- Cu8O2SeS (F-43m): SevenNet-l3i5 (machine-learned potential) V/N 16.8 Å³/atom
- GeI2 (R-3m): rev-vdW-DF2 V/N 35.9 Å³/atom; vs measured: GeI2 (P-6m2): volume = 32.94 Å³/atom (diffraction)
- Fe3Co3PdPt2Ni3 (#6): EAM (force field) V/N 11.9 Å³/atom
- TiO2 (#137): GGA-PBEsol V/N 9.7 Å³/atom; vs measured: TiO2 (P42/mnm): volume = 10.41 Å³/atom (diffraction)
- Sn3SiO8 (#71): rigid-ion Morse (force field) V/N 11.1 Å³/atom
- LiGaO2 (P4/mmm): GGA-PBE V/N 8.7 Å³/atom; vs measured: LiGaO2 (Pna21): volume = 10.75 Å³/atom (diffraction)
- SrCu2O3 (#59): SevenNet-l3i5 (machine-learned potential) V/N 13.6 Å³/atom
- spinel MgGa2O4 (Fd-3m): SevenNet-0 (machine-learned potential) V/N 10.8 Å³/atom
- PbMgSe2 (#166): PET-OMat-S (machine-learned potential) V/N 25.4 Å³/atom
- Bi2TaSbO8 (#8): GGA-PBEsol V/N 13.6 Å³/atom
- cubic BaZrO3 (Pm-3m): PET-MAD-S 1.6 (machine-learned potential) V/N 14.8 Å³/atom; vs measured: volume = 14.73 Å³/atom (diffraction)
- MgCd2S2Se (#156): PET-OMat-S (machine-learned potential) V/N 26.4 Å³/atom
- CdZn4Se5 (R3m): PET-MAD-S 1.6+D3(BJ) (machine-learned potential) V/N 23.5 Å³/atom
- LiPSe2 (#12): GGA-PBEsol V/N 19.7 Å³/atom
- LaScTe3 (P3m1): PBE+D3(BJ) V/N 37.9 Å³/atom
- CaPb3I8 (P-3m1): r2SCAN+rVV10 V/N 41.9 Å³/atom